{"compound": "YScIn2N4", "space_group": "Cm, monoclinic", "method": "PET-OMAD-S (machine-learned potential)", "E_form [eV per atom]": -0.9}
{"compound": "CaZn2Sb2", "space_group": "P-3m1, trigonal", "system": "pressurized to 0.5 GPa", "method": "DFT-r2SCAN", "volume [Å³ per atom]": 25, "experiment": "CaZn2Sb2 (P-3m1) at ambient pressure: volume 25.50 Å³/atom (diffraction)"}